Within r²SCAN, trigonal MgCaBaF₆ (P3̄1c, trigonal) is found to have an abs(C_Q) for Ca of 2.50 MHz, a highest nuclear quadrupole resonance frequency of calcium of 0.536 MHz, an EFG V_zz (Mg) of 0.094 ×10²¹ V/m², an EFG asymmetry parameter η at the Mg site of 0.00, an abs(C_Q) for Mg of 0.451 MHz and a highest nuclear quadrupole resonance frequency of magnesium of 0.135 MHz.
tetragonal RhLaSb (I4₁md, tetragonal) was studied in r2SCAN+rVV10, where its unscreened intraband plasma energy equals 2.72 eV, its unscreened plasma energy (minimum over polarisation directions) equals 2.03 eV, its lowest bulk plasmon energy equals 13.53 eV, its −Re(ε)/Im(ε) at a wavelength of 633 nm equals 0.20, its fraction of incident sunlight absorbed by an opaque specimen equals 51 % and its T_lum (film thickness 10 nm) equals 35 %.
orthorhombic Al₄PtPdY₂ (Amm2, orthorhombic) was studied in r²SCAN, where its average Bader volume of Y equals 15.9 Å3, its average Bader volume of Pd equals 31.6 Å3, its average Bader volume of Pt equals 36.1 Å3 and its average Bader volume of Al equals 13.2 Å3.
hexagonal TaTiCAs (P6̄m2, hexagonal) was studied in r²SCAN, where its calculated bandgap energy equals 0.00 eV.
Within r²SCAN, monoclinic Pd₂Ni₂TiHf₂As₄ (Pm, monoclinic) is found to have a density of states at the Fermi energy including spin-orbit interaction of 0.15 per eV per atom.
Within r²SCAN, NiZr6Cl15 (Im-3m) is found to have a number of electrons in occupied 3d states per Ni atom of 8.6, an occupied Ni 3d band centre relative to E_F of -3.62 eV, a number of electrons in occupied 4d states per Zr atom of 2.5, an occupied Zr 4d band centre relative to E_F of -4.14 eV, a number of electrons in occupied 3p states per Cl atom of 5.4 and an occupied Cl 3p band centre relative to E_F of -5.23 eV.
orthorhombic copper metagermanate (Pmma, orthorhombic) was studied in HSE06, where its calculated direct gap E_g^dir equals 3.87 eV. In the lab, CuGeO3 (dehydrated dioptase type, R-3) shows a band gap of 3.47 eV (powder, 300 K, UV-VIS reflectance).
triclinic NaLiCO₃ (sodium lithium carbonate) (P1, triclinic) was studied in r²SCAN, where its d_NN(C–O) equals 1.28 Å, its d_NN(Li–O) equals 1.86 Å and its d_NN(Na–O) equals 2.30 Å.
orthorhombic RuNiLa₂ (Amm2, orthorhombic) was studied in r²SCAN, where its number of electrons in occupied 5d states per La atom equals 2.2, its occupied La 5d band centre relative to E_F equals -1.87 eV, its number of electrons in occupied 4f states per La atom equals 0.2, its occupied La 4f band centre relative to E_F equals -1.35 eV, its number of electrons in occupied 3d states per Ni atom equals 8.8 and its occupied Ni 3d band centre relative to E_F equals -1.73 eV.
cubic Tl₂HfCl₆ (thallium hexachlorohafnate) (Fm3̄m, cubic) was studied in r2SCAN+rVV10, where its ΔE_f equals -1.84 eV/atom.
Within r²SCAN, trigonal Zn₄Ag₂Zr₃ (P3̄m1, trigonal) is found to have an unscreened intraband plasma energy of 2.81 eV, a lowest bulk plasmon energy of 13.89 eV, a fraction of incident sunlight absorbed by an opaque specimen of 43 %, a T_lum (film thickness 10 nm) of 24 %, a spectral width of the hyperbolic regime of 0.00 eV and an average interband ε₂ between 800 and 2500 nm of 40.
Within r2SCAN+U shifted to the HSE06 gap, monoclinic VCaF₅ (P2₁/c, monoclinic) is found to have a photon energy hν at the 1 per micron onset of direct absorption of 5.86 eV, a calculated absorption onset energy minus bandgap of 2.08 eV, a photon energy hν at the 10 per micron onset of direct absorption of 7.16 eV, a linear absorption coefficient (direct transitions, 589 nm) of 0.00 per μm and an ideal PCE at 0.5 μm absorber thickness (direct transitions only) of 0.1 %.
Within r²SCAN, monoclinic HfInCuS₃ (P2₁/m, monoclinic) is found to have an EFG V_zz (Cu) of 1.90 ×10²¹ V/m², an EFG asymmetry parameter η at the Cu site of 0.18, an abs(C_Q) for Cu of 10.1 MHz, a highest nuclear quadrupole resonance frequency of copper of 5.07 MHz, an EFG V_zz (In) of 2.40 ×10²¹ V/m² and an EFG asymmetry parameter η at the In site of 0.94.
Within r2SCAN+SOC, tetragonal TcRbO₂F₄ (P4̄2₁m, tetragonal) is found to have a VB spin splitting of 0.00 meV and a spin-orbit-induced spin splitting in the conduction band of 8 meV.
Within r2SCAN+rVV10, monoclinic Nb₄AuP₂S₂₀ (C2/c, monoclinic) is found to have a net magnetization of 0.019 T and a P(E_F) of -99 %.
Within r²SCAN, hexagonal ScS (scandium monosulphide) (P6₃/mmc, hexagonal) is found to have an abs(C_Q) for S of 3.01 MHz and a highest nuclear quadrupole resonance frequency of sulfur of 1.50 MHz.